DFT (r2SCAN) predicts that Al1 B8 Nb2 Zr1 (space group P6/mmm, No. 191) has a cell volume per atom of 9.3 Å3/atom.

r2SCAN+rVV10 predicts that C3 I10 La7 (space group P1̄, No. 2) has a cell volume per atom of 34.9 Å3/atom.

r2SCAN+rVV10 predicts that Cu1 K4 Na1 O2 Se1 (space group P4/mmm, No. 123) has a cell volume per atom of 25.4 Å3/atom.

DFT (r2SCAN) gives F3 Na1 Pd1 (space group P2₁/m, No. 11) a cell volume per atom of 14.0 Å3/atom.

r2SCAN+rVV10 gives C₃H₅N₄NaO₆ (space group P2₁/c, No. 14) a cell volume per atom of 9.7 Å3/atom. In the lab, it shows a volume of 10.30 Å³/atom (150 K, diffraction).

DFT (r2SCAN) predicts that Ni6 Ti5 Zr1 (space group Cmmm, No. 65) has a cell volume per atom of 13.9 Å3/atom.

r2SCAN+rVV10 gives Hf1 Hg1 S2 (space group R3m, No. 160) a cell volume per atom of 24.7 Å3/atom.

r2SCAN+rVV10 predicts that CsYGeI6 (space group P312) has a cell volume per atom of 48.4 Å3/atom.

r2SCAN+rVV10 predicts that Au1 I4 Li3 (space group Pmn2₁, No. 31) has a cell volume per atom of 32.1 Å3/atom.

r2SCAN+rVV10 predicts that Na₂H₂P₂O₇·6H₂O (space group C2/c, No. 15) has a cell volume per atom of 8.9 Å3/atom.

DFT (r2SCAN) gives Ga1 Sr4 Zn3 (space group Pmm2, No. 25) a cell volume per atom of 31.2 Å3/atom.

DFT (r2SCAN) predicts that ScNb3C4 (space group Cmmm) has a cell volume per atom of 11.4 Å3/atom.